Simulation summary

In experiments on BaAgBi (P63/mmc), the volume is 32.39 Å³/atom (diffraction). According to RPBE, BaAgBi (P63/mmc) has a volume of 36 Å³/atom.
At the SevenNet-0 (machine-learned potential) level, RuTiSrBaO$_{6}$ (P4/mmm) (2/2 superlattice) shows a volume of 13 Å³/atom.
According to PBE, ordered Ti$_{0.5}$Zr$_{0.5}$N (P$\bar{6}$m2) has a volume of 11 Å³/atom.
According to PBE, ordered Mg$_{0.5}$Zn$_{0.5}$O (P3m1) (4/4 superlattice) has a volume of 12 Å³/atom.